Calculated properties

D1a WNi4 / PET-OMat-S (machine-learned potential) / volume per atom 12 Å³/atom [expt.: volume = 11.67 Å³/atom (diffraction)]
Ga5AsSb4 (Cm) / PBEsol / arithmetic mean of the Voigt and Reuss shear moduli 32.44 GPa / aggregate Young's modulus Y (VRH) 81.14 GPa / Poisson's ratio (Voigt–Reuss–Hill average) 0.251 / Vickers hardness (empirical model) 4.899 GPa / aggregate compressional wave velocity V_P 4.195 km/s / v_t (polycrystal) 2.421 km/s